CoAu2Sn4 [No. 2]
functional: DFT (PBEsol)
V/N: 21.1 A^3/atom

SbPTe3 [No. 12]
functional: r2SCAN+D3(BJ)
V/N: 30.4 A^3/atom

CsZnInP2 [C2/m]
functional: DFT (r2SCAN)
V/N: 28.5 A^3/atom

Mg2GeSiO6 [No. 9]
functional: rigid-ion Morse (force field)
V/N: 11.6 A^3/atom

CuI2Cl [No. 11]
functional: DFT (r2SCAN)
V/N: 30.7 A^3/atom

Ba2CaCu2ZnO6 [No. 123]
functional: DFT (r2SCAN)
V/N: 15.5 A^3/atom

ZrCoNiIn [No. 216]
functional: DFT (PBEsol)
V/N: 15.0 A^3/atom

RbAg3Te2 [No. 12]
functional: r2SCAN+D4
V/N: 35.3 A^3/atom

Ag4CuIn [No. 123]
functional: r2SCAN+D3(BJ)
V/N: 16.8 A^3/atom

MgTe [Fm-3m]
functional: DFT (PBEsol)
V/N: 25.7 A^3/atom
experiment: MgTe (P63mc): volume = 32.42 Å³/atom (diffraction)

CsAuH3 [No. 139]
functional: PET-MAD-S 1.6 (machine-learned potential)
V/N: 18.3 A^3/atom

MoRh2 [No. 62]
functional: PET-OMat-S (machine-learned potential)
V/N: 14.5 A^3/atom